[PBEsol] InKSe2 [I4/mcm, #140]: single-crystal elastic constant C13 = 8.62 GPa, single-crystal elastic constant C33 = 75.71 GPa, single-crystal elastic constant C44 = 10.13 GPa, Poisson's ratio (Voigt–Reuss–Hill average) = 0.254, polycrystalline longitudinal sound velocity = 2.983 km/s, polycrystalline shear wave velocity = 1.714 km/s
[PBEsol] HfGeN2 [R3m]: single-crystal elastic constant C13 = 146.3 GPa, single-crystal elastic constant C33 = 221.9 GPa, single-crystal elastic constant C44 = 87.84 GPa, Poisson's ratio (Voigt–Reuss–Hill average) = 0.367, polycrystalline longitudinal sound velocity = 5.069 km/s, polycrystalline shear wave velocity = 2.320 km/s
[PBEsol] chalcopyrite CuGaTe2 [I-42d]: single-crystal elastic constant C13 = 44.59 GPa, single-crystal elastic constant C33 = 78.52 GPa, single-crystal elastic constant C44 = 35.46 GPa, Poisson's ratio (Voigt–Reuss–Hill average) = 0.296, polycrystalline longitudinal sound velocity = 3.902 km/s, polycrystalline shear wave velocity = 2.102 km/s; vs lab value: longitudinal speed of sound 3.98 km/s (roughly, by ultrasonic pulses), transverse speed of sound 2.115 km/s (polycrystal, ultrasonic pulse-echo)
[PBEsol] MoNaO2 [R-3m, #166]: single-crystal elastic constant C13 = 87.34 GPa, single-crystal elastic constant C33 = 295.7 GPa, single-crystal elastic constant C44 = 93.49 GPa, Poisson's ratio (Voigt–Reuss–Hill average) = 0.254, polycrystalline longitudinal sound velocity = 7.011 km/s, polycrystalline shear wave velocity = 4.025 km/s